Simulation summary

rubidium calcium fluoride [Pm-3m]
functional: HSE
calculated E<sub>gap</sub>: 8.68 eV
observed: band gap = 10.9 eV

CuSe<sub>2</sub>Br [P2<sub>1</sub>/c]
functional: DD-r2SCANH with spin-orbit coupling
calculated E<sub>gap</sub>: 1.86 eV

YRh<sub>4</sub>Be<sub>6</sub> [P-6m2]
functional: r²SCAN
calculated E<sub>gap</sub>: 0.00 eV

Rb4Ag2CdTe4 [Amm2]
functional: HSE
calculated E<sub>gap</sub>: 1.34 eV

B1 chromium nitride
functional: r²SCAN
calculated E<sub>gap</sub>: 0.28 eV

NaZnWN3 [Cmme]
functional: HSE
calculated E<sub>gap</sub>: 2.02 eV

Sm3BiO7 [Amm2]
functional: HSE
remark: 4f levels left out
calculated E<sub>gap</sub>: 2.92 eV

YSbSe [P4/nmm]
functional: r²SCAN
calculated E<sub>gap</sub>: 0.00 eV

CaHg<sub>2</sub>Cl<sub>6</sub> [C2/m]
functional: DD-r2SCANH with spin-orbit coupling
calculated E<sub>gap</sub>: 5.54 eV

BaAcAgO<sub>3</sub> [Pmmn]
functional: HSE
calculated E<sub>gap</sub>: 1.75 eV

half-Heusler NbRuSb
functional: HSE
calculated E<sub>gap</sub>: 1.02 eV

rhombohedral Ba<sub>2</sub>BiTaO<sub>6</sub>
functional: DD-RSH-CAM with spin-orbit coupling
calculated E<sub>gap</sub>: 3.69 eV
observed: Ba2BiTaO6 (R-3): band gap = 3.2 eV (film, 40 nm, optical absorption)

Sm<sub>2</sub>AlGe<sub>2</sub> [Immm]
functional: r²SCAN
remark: 4f levels left out
calculated E<sub>gap</sub>: 0.00 eV

BaH<sub>2</sub>SiP<sub>4</sub>O<sub>14</sub> [P-1]
functional: HSE
calculated E<sub>gap</sub>: 7.86 eV

indium oxyiodide [Pmmn]
functional: an optimally tuned hybrid with spin-orbit coupling
calculated E<sub>gap</sub>: 2.86 eV

Hg<sub>2</sub>OCl [C2/m]
functional: HSE
calculated E<sub>gap</sub>: 2.35 eV

Na<sub>2</sub>CdSe<sub>2</sub> [Cmc2<sub>1</sub>]
functional: HSE
calculated E<sub>gap</sub>: 2.21 eV

Li<sub>3</sub>GaAs<sub>2</sub> [Cmce]
functional: r²SCAN
calculated E<sub>gap</sub>: 1.20 eV

LaNiGe [P-6m2]
functional: r²SCAN
calculated E<sub>gap</sub>: 0.00 eV

HgGaAsS [R3m]
functional: HSE
calculated E<sub>gap</sub>: 0.82 eV

Cs<sub>2</sub>SF<sub>6</sub> [P-3m1]
functional: r2SCAN+rVV10
calculated E<sub>gap</sub>: 3.93 eV

Cs<sub>3</sub>Sn<sub>2</sub>Br<sub>9</sub> [P3m1]
functional: HSE
calculated E<sub>gap</sub>: 1.21 eV

Ba3O(OH)4 [P-3m1]
functional: HSE
calculated E<sub>gap</sub>: 4.47 eV

layered cesium antimony iodide
functional: HSE
calculated E<sub>gap</sub>: 1.84 eV
observed: band gap = 1.95 eV (layered polymorph, powder, UV-vis reflectance)

KAgMgTe<sub>2</sub> [I-4m2]
functional: HSE
calculated E<sub>gap</sub>: 2.27 eV

AgBI<sub>4</sub> [I-4]
functional: HSE
calculated E<sub>gap</sub>: 3.74 eV

Li3Br3(ClO2)2 [P2]
functional: HSE
calculated E<sub>gap</sub>: 2.78 eV

MgZnS<sub>2</sub> [I-42d]
functional: HSE
calculated E<sub>gap</sub>: 3.94 eV

PtCu<sub>2</sub>Be<sub>3</sub> [R3m]
functional: r²SCAN
calculated E<sub>gap</sub>: 0.00 eV

strontium orthogermanate [I4/mmm]
functional: HSE
calculated E<sub>gap</sub>: 4.66 eV

Cs<sub>2</sub>LiScCl<sub>6</sub> [Fm-3m]
functional: HSE
calculated E<sub>gap</sub>: 5.38 eV

KBa<sub>2</sub>Au<sub>3</sub> [P-3m1]
functional: r²SCAN
calculated E<sub>gap</sub>: 0.00 eV